* zinc-blende MgTe, uniaxial strain ∥ [110]: -1.2%: vdW-DF3-opt1 computed E_g^dir 2.294 eV [experiment: unstrained MgTe (F-43m): band gap 3.5 eV (quoted in the Experimental column of Table 1)]
* Rb2CaCl2I2 (space group I4/mmm): LDA mean atomic volume 35.0 Å³ per atom
* fluorite-type PtSn2: HSE12s+SOC lowest zone-center optical phonon frequency (negative if imaginary) 133.6 1/cm
* Al2B5N6P (space group R3m): PBEsol bulk modulus B 251 GPa
* LiAgCu (space group Imm2), fixed AuAgCu cell: r²SCAN mean density of states in a window of roughly ±0.2 eV centred on E_F 0.293 states/eV per atom, directionally averaged bare plasma frequency 7.359 eV, ρ_0λ averaged over transport directions 9.908 10⁻¹⁶ Ω m²
* Ta4CoSi (space group I422), uniaxial strain ∥ [110]: +1.6%: HSE06 computed energy band gap 0.00 eV
* Na2InRhCl6 (space group R3), fixed Na2LiRhCl6 cell: PBEsol largest local magnetic moment (spin contribution) 1.522 Bohr magnetons
* scheelite CaWO4, uniaxial strain ∥ [001]: -1.5%: HSE06 (remark: without LO-TO splitting) maximum zone-center phonon frequency (no LO-TO splitting) 949 1/cm [experiment: unstrained CaWO4 (scheelite, I41/a): highest zone-centre phonon 912 cm⁻¹ (quoted from earlier observation)]
* CuHf3N4 (space group Pm-3m): PBEsol ν (Hill average) 0.260, longitudinal sound velocity v_l (polycrystalline) 6.203 km s⁻¹, transverse wave speed c_T in a polycrystalline solid 3.535 km s⁻¹, Debye temperature (elastic) 525.5 K
* NbZn (space group P21/m): r2SCAN+rVV10 mean density of states in a window of roughly ±0.2 eV centred on E_F 0.605 states/eV per atom
* Fe7Co (space group Im-3m): HSE06 formation energy -0.09 eV/atom
* AuAlSe2 (space group I-42d): PET-OMAD-S (machine-learned potential) (remark: without LO-TO splitting) maximum zone-center phonon frequency (no LO-TO splitting) 337 1/cm
* Pb3HgTe4 (space group Pm): TM computed energy band gap 0.58 eV
* MgGa2Se4 (space group P-42m): PBEsol lowest zone-center optical phonon frequency (negative if imaginary) 74.37 1/cm
* Ba4RhAsCl2 (space group P2/m): PBEsol electron band mass 0.45 m_e
* ZnTlAlSe3Te (space group P1): r2SCAN0 computed energy band gap 2.08 eV
* Ge3N2O3 (space group Cmcm): r²SCAN mean atomic volume 10.6 Å³ per atom
* BaAlGaPo4 (space group I222): r2SCAN+rVV10 electron band mass 0.23 m_e
* Ba2ScTiO6 (space group Fm-3m): r²SCAN formation energy -3.26 eV/atom
* Mg6NiPtPd4 (space group I4/mmm), uniaxial strain ∥ [001]: +0.8%: r²SCAN lattice constant a 4.245 Å, lattice parameter c 20.45 Å, calculated density 7.437 g/cm³, mean NN distance 2.711 Å, smallest first-neighbour distance of platinum 2.691 Å, largest Pt–ligand distance in the first coordination shell 3.002 Å
* Ti2ZnAl (space group I4/mmm): r²SCAN product of resistivity and electron mean free path in the ab plane 8.227 10⁻¹⁶ Ω m², ρλ product along [001] 15.94 10⁻¹⁶ Ω m²
* Cd4Zn2SeS3Te2 (space group C2), -4.5% biaxial strain parallel to (001), zero out-of-plane strain: HSE06 computed energy band gap 1.76 eV
* LiCaTeI (space group R3m): HSE06 computed E_g^dir 3.818 eV
* V2SbS (space group R3m): r2SCAN+rVV10 mean density of states in a window of roughly ±0.2 eV centred on E_F 1.092 states/eV per atom, mean magnitude of the group velocity on the Fermi surface 2.547 10⁵ m/s